Task: estimate the the tool for HSE06 with many-body dispersion result for TeBr (C2/m) (scheme: MBD-FI, parts: chains).
Answer: binding energy Eb between chains in HSE06 without van der Waals corrections -18 meV/Å

Task: estimate the hybrid DFT (HSE06) result for KLiTiF₆ (Pnma).
Answer: calculated lowest direct bandgap 6.93 eV

Q: What does r2SCAN+U give for Li₆Cu₉(PO₄)₈ (P-1) (remark: the magnetic order is undecided)?
A: The max. atomic moment is 0.74 Bohr magnetons, the saturation magnetisation μ_0M_s is 0.02 T and the energetic preference for ferromagnetism over the lowest-lying alternative ordering is -4 meV per magnetic atom.

Q: What does DFT (r2SCAN) give for the (112) surface of scheelite-type strontium molybdate(VI) (I4₁/a)?
A: The surface energy σ is 0.60 J m⁻².

Task: estimate the r2SCAN+rVV10 result for the (201) surface of AcAgBi2 (P4/nmm).
Answer: work function φ 3.87 eV

In experiments on Rb2GeTe4 (phase not stated), the density is 4.53 g/cm³ (single crystal, X-ray density from lattice parameters).
Q: What does HSEsol give for Rb₂GeTe₄ (P2₁/c)?
A: The calculated lowest direct bandgap is 1.99 eV, the mass per unit volume is 4.57 g/cm3 and the signed distance to the hull of all other phases (positive above) is -5 meV atom⁻¹.

Task: estimate the DFT (r2SCAN) result for Cd₃MnTe₄ (Pmm2).
Answer: bulk elastic modulus 40 GPa

Q: What does hybrid DFT (HSE06) give for SrWN₃ (P2₁/c)?
A: The calculated lowest direct bandgap is 2.43 eV.

Experiment gives V2WO6 (P42/mnm) a volume of 10.55 Å³/atom (diffraction).
Q: What does r2SCAN+rVV10 give for V₂WO₆ (P4₂/mnm)?
A: The mean atomic volume is 10.4 A^3/atom.

Task: estimate the DFT (r2SCAN) result for a (11-1)-oriented tetraboron carbide surface (Cm) (remark: may be polar).
Answer: surface energy σ 3.52 J m⁻²

Q: What does G0W0 with spin-orbit coupling give for BaInF₅ (C2/c)?
A: The calculated energy gap is 8.43 eV.

Task: estimate the DFT-PBEsol result for YCr₂B₆ (Immm).
Answer: calculated energy gap 0.00 eV